formula, space group, system, functional, remark, result, experimental value
Al2VO5 (aluminum vanadium oxide), Cmcm, "(001) surface, 14.3 Å film", N12, doubtful: it includes the strain energy of another functional's geometry, surface energy 0.91 J/m², -
Gd-Ag compound GdAg2, I4/mmm, "zirconium at the gadolinium position (Zr_Gd), 1 in 9", PBEsol, -, substitution energy 0.70 eV, -
Sr2Sc2O5 (strontium scandium oxide), C2/m, -, HSE06, -, computed smallest direct gap 5.255 eV, -
Na2LiIrCl6 (sodium lithium iridium chloride), R3, -, HSE12s, -, computed widest gap near the Fermi level 4.181 eV; computed gap between filled and empty levels 4.181 eV, -
W3MoS5Te3, Pm, "Cl substituting for S (site 4 of 5), 1 in 10", r2SCAN+D3(BJ)-ATM, -, substitution energy 1.18 eV, -
Zr-Co-Pt compound ZrCoPt2, I4/mmm, "neutral vacant zirconium site (Va_Zr), 36-atom cell", PBEsol+DMFT, -, largest lasting moment of a d shell in the paramagnet 1.555 μB; largest instantaneous moment of a d shell 1.845 μB, -
YBO2Se(100) surface, Cmc21, 8.4 Å film, HSE06, -, computed band gap 3.56 eV, bulk YBO2Se (Cmc21): band gap = 3.45 eV (optical)
Fe-Pt-Pd compound Fe5Pt4Pd, P2/m, "(110) surface, 9.2 Å film", PBEsol, -, net magnetic moment 1.69 μB per atom, -